According to SevenNet-0 (machine-learned potential), AgCuF6 (R-3, No. 148) (remark: without LO-TO splitting) has a highest optical phonon frequency at Γ of 397 1/cm. According to HSE06, Zr2Se (P63/mmc, No. 194) (remark: without LO-TO splitting) has a highest optical phonon frequency at Γ of 252 1/cm. According to HSE06, cesium silver bismuth chloride double perovskite (Fm-3m, No. 225) (remark: without LO-TO splitting) has a highest optical phonon frequency at Γ of 272 1/cm. Experimentally, it has a highest zone-centre phonon of 282 cm⁻¹ (powder, Raman). According to MACE-MPA-0 (machine-learned potential), In3GaAl2As6 (P3m1, No. 156) (remark: without LO-TO splitting) has a highest optical phonon frequency at Γ of 337 1/cm.